Ag3AsSe4 (P-43m, #215) by r2SCAN => VRH shear modulus G 10.47 GPa, Hill-averaged Young's modulus 29.41 GPa, second-order elastic constant C11 58.98 GPa, second-order elastic constant C12 47.61 GPa, second-order elastic constant C44 15.74 GPa, Poisson's ratio (Voigt–Reuss–Hill average) 0.405
Li6PO5I (F-43m, #216) by SevenNet-0 (machine-learned potential) => enthalpy of formation -2.11 eV/atom
tetragonal MoB by PBEsol => average volume per atom 10.2 A^3/atom [experiment: volume 10.23 Å³/atom (diffraction)]
PbSnZnSe3 (I4mm, #107) by SevenNet-0 (machine-learned potential) => average volume per atom 26.4 A^3/atom
CuGaOSe (P3m1, #156), 2.5 GPa by PBEsol => calculated band gap Eg 0.00 eV
Ga2Al4P5As (P3m1) by PBEsol => average volume per atom 20.7 A^3/atom
KRhGeS4 (Imma, #74), in the unit cell of AgRhGeS4 by LC-ωPBE => calculated band gap Eg 6.85 eV
Fe2PtPdNi2 (P4/mmm) by PBEsol => second-order elastic constant C13 182.8 GPa, second-order elastic constant C33 278.9 GPa, second-order elastic constant C44 121.8 GPa, maximum site-projected spin moment 2.817 Bohr magnetons, Poisson's ratio (Voigt–Reuss–Hill average) 0.322, polycrystalline longitudinal sound velocity 5.330 km/s
In2Ga2NSb3 (R-3m, #166) by SevenNet-0 (machine-learned potential) => enthalpy of formation 0.20 eV/atom
As2S5 (C2/m) by TM (remark: doubtful: it includes the strain energy of another functional's geometry) => enthalpy of formation -0.04 eV/atom [experiment: As2S5 (amorphous): formation enthalpy -34.76 kcal/mol (298 K)]
Ca3GeO5 (I4/mcm, #140) by PBEsol => calculated smallest valence-to-conduction band gap at the same k-point 2.811 eV
SrCu2S2 (I4/mmm) by r2SCAN => minimum optical phonon frequency ω_min at the Γ point (imaginary modes negative) 75.16 1/cm
K2Zn2STeSe (Cm, #8) by PBEsol => mean bond length between the Zn site and its 4 nearest neighbours 2.524 Å
BaAl2O4 (P6322, #182), biaxial ε∥ = +2.4%, (0001) plane by rigid-ion Morse (force field) => elastic strain energy 8.508 meV/atom, mean in-plane stress σ∥ (positive = tensile) 3.695 GPa
Ag2MgSiO4 (I-4, #82), 6 GPa by WC => average volume per atom 12.3 A^3/atom
C10H12Br2CuN4O2 (P-1, #2), 4 GPa by rVV10 (remark: without LO-TO splitting) => highest phonon wavenumber at q = 0 (without LO–TO splitting) 3152 1/cm
InAl3BN5 (Cm, #8) by WC => calculated band gap Eg 2.36 eV
HfTiGa4Al6 (I-42m, #121) by optB88-vdW => N(E) within ~0.4 eV of EF 0.420 states/eV per atom
ZrTa2Si2 (P4/mbm, #127) by MACE-MPA-0 (machine-learned potential) (remark: without LO-TO splitting) => highest phonon wavenumber at q = 0 (without LO–TO splitting) 368 1/cm
wurtz-stannite MgCu2SiS4, biaxially strained by +1.5% in the (100) plane, cell otherwise fixed by CAM-B3LYP => calculated band gap Eg 5.93 eV [experiment: unstrained MgCu2SiS4 (Pmn21): band gap 3.2 eV (powder, UV/Vis/NIR diffuse reflectance)]
CrCu2 (I4/mmm) by SG4 (remark: not the ground state; doubtful) => Debye temperature from elastic constants 386.8 K
MnCr2SnSe6 (R3) by HSE06 => net magnetic moment μ 1.10 Bohr magnetons per atom
SrAgTeI (P4/nmm) by HSE06 => calculated band gap Eg 1.03 eV
RbAgSiBr6 (P312, #149) by PBEsol => electron effective mass m* 0.69 mₑ
Zr2CoSb (P21/m, #11) by PET-OMat-S (machine-learned potential) => minimum optical phonon frequency ω_min at the Γ point (imaginary modes negative) 80.50 1/cm
FeNb2S6 (Cm), Cm order with 56% unlike pairs by rVV10 => enthalpy of formation -0.95 eV/atom
SnTl2GeP4 (Fmm2) by r2SCAN => enthalpy of formation 0.15 eV/atom
2H-AgAlO2 by GLLB-SC => electron effective mass m* 0.53 mₑ
BaB2O4 (R3c, #161), uniaxially strained by +2% along [0001] by PET-OMat-S (machine-learned potential) => average volume per atom 14.6 A^3/atom [experiment: unstrained BaB2O4 (R3c): volume 13.84 Å³/atom (123 K, diffraction)]
CsKInBi (R3m, #160) by HSE12 => calculated band gap Eg 0.70 eV
C6H10Se6 (C2), at 6 GPa by HSE06+D3(BJ) => calculated smallest valence-to-conduction band gap at the same k-point 1.672 eV, harmonic mean of the directional hole effective masses 1.157 mₑ
Nb2VPt (P42/mmc, #131), in the ferromagnetic phase by PBEsol => average volume per atom 15.9 A^3/atom